Task: estimate the DFT (PBE) result for a neutral calcium-on-strontium antisite in Sr2CaO3 [No. 164] (under -2.4% of biaxial strain in the (0001) plane ({111} on the underlying cubic axes), 24-atom cell, from the pure elements).
Answer: formation energy -0.46 eV

Q: What does HSE06@PBE give for Al4As3F3(010) surface [No. 8] (4.0 Å film)?
A: The theoretical band gap is 3.12 eV.

Task: estimate the PET-OMAD-S (machine-learned potential) result for Ga2Al3B3N8 [No. 6].
Answer: formation energy -0.98 eV/atom

Task: estimate the DFT (LDA) result for wurtzite SiGe(11-20) surface (5.9 Å film, hydrogen-capped).
Answer: electron affinity 3.00 eV

Task: estimate the HSE06@PBE result for a sheet of 1T-PtS2 [P-3m1] (1 layer).
Answer: theoretical smallest direct gap 2.808 eV

Q: What does DFT (PBEsol) give for a magnesium-on-zinc substitution (next to 4 S) in CdZn3S3Se [No. 156] (under +3% of biaxial strain in the (0001) plane (on the ordered crystal's own axes), 1 in 12)?
A: The lattice constant a is 4.026 Å, the lattice constant c is 12.71 Å, the mean distance from the doped site to its 4 nearest neighbours is 2.474 Å and the change in volume per atom is 0.421 %.

Q: What does DFT (LDA) give for B20 manganese monosilicide(001) surface (8.9 Å film)?
A: The surface energy is 2.78 J/m2.

Q: What does DFT (PBE) give for orthorhombic platinum silicide(010) surface [No. 62] (5.5 Å film)?
A: The surface energy is 1.40 J/m2.

Task: estimate the DFT (PBEsol) result for the (100) surface of CuNiAl [I4mm] (5.9 Å film) (remark: doubtful).
Answer: density of states within about 0.2 eV of the Fermi level 0.507 states/eV per atom

Q: What does hybrid DFT (HSE06) give for HfSiC2 [No. 156]?
A: The theoretical widest gap near the Fermi level is 1.344 eV and the theoretical gap between filled and empty levels is 1.344 eV.

Task: estimate the PET-MAD-S 1.6 (machine-learned potential) result for the (11-20) surface of LiAgCl2 [R-3m] (5.6 Å film).
Answer: surface energy 0.39 J/m2

Q: What does HSE03 give for epsilon-gallium selenide?
A: The theoretical widest gap near the Fermi level is 1.480 eV and the theoretical gap between filled and empty levels is 1.480 eV.
Measurements on it find a band gap of 1.98 eV (modulated reflectance at room temperature).

Task: estimate the DFT (LDA) result for zirconia(100) surface [No. 137] (3.6 Å film) (remark: doubtful: it includes the strain energy of another functional's geometry).
Answer: surface energy 1.16 J/m2
Experimentally, ZrO2 (tetragonal, P42/nmc) has a mean surface energy of 0.9 J/m² (nanostructure, surface enthalpy, nanocrystalline samples, area from XRD crystallite size, oxide melt solution calorimetry).

Q: What does DFT (PBEsol) give for the (010) surface of Nb2AsP [Imm2] (8.5 Å film)?
A: The work function is 4.63 eV.

Q: What does PET-OMat-S (machine-learned potential) give for CsRbMnHgF6 [No. 216]?
A: The highest zone-centre vibration of the computed cell is 389.9 cm⁻¹.

Q: What does DFT (PBEsol) give for Na2MgCl4(100) surface [No. 55] (10.3 Å film)?
A: The theoretical band gap is 3.93 eV.

Q: What does DFT (r2SCAN) give for MnP-type platinum monogermanide(001) surface (9.1 Å film)?
A: The work function is 4.78 eV.

Q: What does DFT (PBEsol) give for ZrGa3 [No. 139]?
A: The lattice constant a is 3.868 Å, the lattice constant c is 9.036 Å, the density is 7.378 g/cm³, the mean distance to the nearest neighbour is 2.735 Å and the shortest distance between two atoms is 2.735 Å.
As measured, it has a = 3.971, c = 8.729 Å (diffraction).

Task: estimate the PBEsol+D3 result for delafossite copper indium oxide(11-20) surface [No. 166] (10.1 Å film).
Answer: electron affinity 4.50 eV

Q: What does LAK give for the (11-20) surface of Ga5PAs2Sb2 [R3m] (8.2 Å film)?
A: The theoretical band gap is 1.16 eV.

Q: What does MACE-MPA-0 (machine-learned potential) give for a neutral vacant iridium site in IrAgSi2 [No. 31] (32-atom cell, from the pure elements)?
A: The formation energy is 2.06 eV.

Q: What does DFT (PBE) give for HfTaC2 [No. 166]?
A: The density of states within about 0.4 eV of the Fermi level is 0.265 states/eV per atom.

Q: What does DFT (PBE) give for V2CrFe [P4/mmm] (remark: doubtful: it includes the strain energy of another functional's geometry)?
A: The formation energy is -0.15 eV/atom.

Task: estimate the DFT (PBE) result for a neutral vacant silicon site in ScInSi2O7 [No. 5] (33-atom cell, from the pure elements).
Answer: formation energy 14.72 eV

Q: What does DFT (PBE) give for Cd3S2Se(11-20) surface [No. 156] (6.4 Å film)?
A: The mean distance to the nearest neighbour is 2.526 Å, the distance between the film's outermost nuclei is 4.757 Å and the shortest distance between two atoms is 2.479 Å.

Task: estimate the DFT (LDA) result for a neutral vacant phosphorus site (next to 3 Ca and 6 Li) in LiCaP [No. 157] (27-atom cell, from the pure elements) (remark: doubtful: it includes the strain energy of another functional's geometry).
Answer: formation energy 4.24 eV

Task: estimate the DFT (PBE) result for In5GaP6(10-10) surface [No. 157] (18.7 Å film).
Answer: electron affinity 4.15 eV

Task: estimate the PBEsol+D3 result for a neutral vacant selenium site in HgZnSeTe [No. 156] (36-atom cell).
Answer: theoretical widest gap near the Fermi level 0.393 eV and theoretical gap between filled and empty levels 0.393 eV

Task: estimate the DFT (PBEsol) result for In4Al3GaSb8 [No. 119].
Answer: energy of mixing from InAlSb2 and InGaSb2 in the P-4m2 structure 0.707 meV/atom

Task: estimate the PET-OMat-S (machine-learned potential) result for a neutral vacant tungsten site in WSiC2 [No. 186] (32-atom cell, from the pure elements).
Answer: formation energy 2.41 eV

Task: estimate the PBEsol+D3 result for neutral interstitial fluorine in MgZn3O4 [No. 221] (32-atom cell).
Answer: net spin moment of the cell 1 μB and largest spin moment on one atom 0.476 μB

Q: What does PET-MAD-S 1.6 (machine-learned potential) give for CdHgSeTe(11-20) surface [No. 156] (6.8 Å film)?
A: The surface energy is 0.24 J/m2.